First-principles data

Compound, Symmetry, Case, Theory, Remark, Result, expt.
CsF₂, I4/mmm, +5.4% shear strain between [110] and [001], PET-OMAD-S (machine-learned potential), -, E(ε) − E(0) 1.939 meV per atom; shear stress component 0.552 GPa, -
In₄S₄TeSe, Imm2, -, r2SCAN meta-GGA, doubtful, hole conductivity effective mass (directional harmonic mean) 3.010 m_e, -
ZrTiSi, P4/nmm, -, vdW-DF-cx, -, density of states N(E) averaged over approximately EF ± 0.4 eV 0.850 states/eV per atom, -
CsRbTlInO₄, P2/m, -, r2SCAN meta-GGA, -, static dielectric constant ε0 13.4, -
La₂PTe, R3̄m, -, r2SCAN meta-GGA, -, cell volume per atom 30.9 A^3/atom, -
WV, Pm3̄m, -, HSEsol, without LO-TO splitting, maximum zone-center phonon frequency (no LO-TO splitting) 297 cm-1, -
MgVO₃, Cmcm, -, PET-OMat-S (machine-learned potential), -, cell volume per atom 14.5 A^3/atom, MgVO3 (Cmmm): volume 13.88 Å³/atom (diffraction)
GaCu₃, Pm3̄m, -, r2SCAN meta-GGA, -, density of states N(E) averaged over approximately EF ± 0.2 eV 0.277 states/eV per atom; average vF 11.39 10⁵ m/s, -
alpha-Zr₂N₂S, -, -1.6% uniaxial strain along [0001], HSE06 hybrid DFT, -, calculated Eg (direct) 2.583 eV, -
Cd₂SeTe, R3m, +2% uniaxial strain along [0001], DFT (PBEsol), -, E(ε) − E(0) 2.105 meV per atom; uniaxial stress (tension positive) 1.107 GPa, -
ZnTeO₄, P2/c, "+3.6% biaxial strain in the (010) plane, other dimensions held", r2SCAN meta-GGA, -, E(ε) − E(0) 30.80 meV per atom; mean in-plane stress σ∥ (positive = tensile) 11.20 GPa, -
Ge₃Si₇, Imm2, -, HSE06 hybrid DFT, -, calculated energy gap 0.95 eV, "Si0.70Ge0.30 (alloy, amorphous): optical gap 1.5 eV (film, hydrogenated (a-Si1-xGex:H))"
MgHfZrIn₃, I4/mmm, -, DFT (PBEsol), -, density of states N(E) averaged over approximately EF ± 0.4 eV 0.548 states/eV per atom; Γ-point frequency of the computational cell's topmost phonon branch 227.8 cm-1, -
Sc₃Au₂Zn, P4/mmm, -, PBEsol+SOC, -, density of states N(E) averaged over approximately EF ± 0.2 eV 0.811 states/eV per atom, -
MgSn₂, P6̄2m, -, PET-OMAD-S (machine-learned potential), -, formation energy from the elements -0.07 eV/atom, -
AlGaSeS, Pm, -, SCAN+rVV10, doubtful: the cell isn't fully relaxed, formation energy from the elements -0.83 eV/atom, -
Na2Ag2Cl3Br, P4/mmm, -, DFT (PBEsol), -, "speed of sound (longitudinal, polycrystalline) 3.593 km/s; polycrystalline shear wave velocity 1.719 km/s; Debye temperature from elastic wave velocities 206.4 K", -
PdNi₄Zn₅, P4/mmm, -, r2SCAN meta-GGA, -, basal-plane resistivity due to electron-phonon scattering at 300 K 5.289 micro-ohm cm; c-axis resistivity due to electron-phonon scattering at 300 K 3.706 micro-ohm cm; electron-phonon coupling constant λ 0.144; electron mean free path λ (300 K) 26.18 nm, -
In₅N₄P, R3m, -2.25% uniaxial strain along [0001], r2SCAN+D4, -, cell volume per atom 17.0 A^3/atom, -
TaNbMo2, Fm-3m, -, SevenNet-l3i5 (machine-learned potential), -, cell volume per atom 17.0 A^3/atom, -
CdZnSi₂As₄, I4̄, +2% biaxial strain in the (100) plane, PBE0, -, cell volume per atom 23.2 A^3/atom, -
Li₂AgBiBr₆, R3, -, optB88-vdW, doubtful: it includes the strain energy of another functional's geometry, formation energy from the elements -1.26 eV/atom, -
SiGe₃, Cmcm, -, r2SCAN meta-GGA, -, cell volume per atom 22.1 A^3/atom, -
Nb₃Ga, Pmmn, -, r2SCAN meta-GGA, -, density of states N(E) averaged over approximately EF ± 0.2 eV 0.751 states/eV per atom, -
Y₂ZnGeN₄, I4̄, -, r2SCAN+D3(BJ)-ATM, -, minimum optical phonon frequency ω_min at the Γ point (imaginary modes negative) 154.1 cm-1; mean high-frequency relative permittivity 6.128; directionally averaged long-wavelength refractive index 2.475; birefringence Δn (ne − no) -0.017, -
CoCuAg₈, Cmmm, -, EAM (force field), not the ground state; without LO-TO splitting, maximum zone-center phonon frequency (no LO-TO splitting) 204 cm-1, -
TaTe4, P4/mcc, +1.6% uniaxial strain along [001], DFT (PBEsol), -, cell volume per atom 29.1 A^3/atom, unstrained TaTe4 (P4cc): volume 28.89 Å³/atom (diffraction)
Hf₂TaC₃, I4/mmm, -, DFT (PBEsol), -, "elastic stiffness constant C33 633.8 GPa; elastic stiffness constant C44 195.4 GPa; Drude ħω_p (rms average over x, y and z) 5.635 eV; basal-plane Drude plasma energy ħω_p 5.547 eV; intraband plasma frequency ωp (E ∥ c) 5.808 eV; orientation-averaged ρλ product 12.63 10⁻¹⁶ Ω m²", -
Ti3CuN2, P63/mmc, -, PET-MAD-S 1.6 (machine-learned potential), -, minimum optical phonon frequency ω_min at the Γ point (imaginary modes negative) 48.21 cm-1, -
γ2′-CdAu, -, on the lattice of ZrAu, DFT (PBEsol), -, "density of states N(E) averaged over approximately EF ± 0.2 eV 0.308 states/eV per atom; average vF 11.54 10⁵ m/s; Drude ħω_p (rms average over x, y and z) 8.732 eV; orientation-averaged ρλ product 8.911 10⁻¹⁶ Ω m²", -
Au₂N₂C₂SO, Pm, -, r2SCAN+D3(BJ), -, bulk elastic modulus 16 GPa, -
inverse spinel Fe₃O₄, -, at 10 GPa, DFT (PBEsol), -, calculated energy gap 0.00 eV, -